DFT results

formula & symmetry & case & experiment & functional & remark & result \\
\hline
trigonal Cd1 Hg3 Se6 Zn2 & P3m1 & - & - & HSE06 & - & calculated smallest direct gap 0.592 eV \\
tetragonal Ni2 V3 & I4/mmm & +1% uniaxial strain along [001] & - & r2SCAN & - & average strain perpendicular to the loading direction -0.279 % \\
Nb2WMo & P4/mmm & - & - & PBEsol & - & compression modulus 241 GPa \\
tetragonal Au1 Cu1 Ge1 S4 Zn1 & I$\bar{4}$ & - & - & PBEsol & - & volume 19 Å^3/atom \\
monoclinic Cl3 P1 Zn3 & Pm & - & - & r²SCAN+SOC & - & hole effective mass m$_h$* harmonically averaged over directions 0.422 m_0 \\
MgHfIrGa & F-43m & - & - & PBEsol & - & lowest Γ-point phonon frequency excluding acoustic modes (imaginary reported as negative) 97.41 cm⁻¹ \\
Ni2Cu2Al & I4/mmm & - & - & PBEsol & without LO-TO splitting & highest optical phonon frequency at Γ 334 cm⁻¹ \\
monoclinic S1 Te1 W1 & Pm & - & - & rVV10 & - & volume 23 Å^3/atom \\
orthorhombic Al1 Mg2 Si1 & Amm2 & on the lattice of Mg2GaSi & - & r²SCAN+D3(BJ) & - & DOS within ~0.2 eV of E$_F$ 0.208 states/eV per atom; mean carrier speed at the Fermi energy 8.750 10⁵ m/s; free-carrier plasma energy averaged over all directions 4.985 eV; (ρλ)_avg over directions 19.55 10⁻¹⁶ Ω m² \\
orthorhombic Pb2 Se1 Te1 & Pmc2$_1$ & - & PbSe0.5Te0.5 (alloy, Fm-3m): band gap = 0.3 eV (300 K, optical gap) & PBEsol & - & calculated VBM–CBM gap 0.9 eV \\
orthorhombic As1 Nb2 P1 & Imm2 & - & - & BEEF-vdW & - & volume 17 Å^3/atom \\
orthorhombic Cs1 In2 & Imma & - & - & r2SCAN & - & heat of formation -0.2 eV atom⁻¹ \\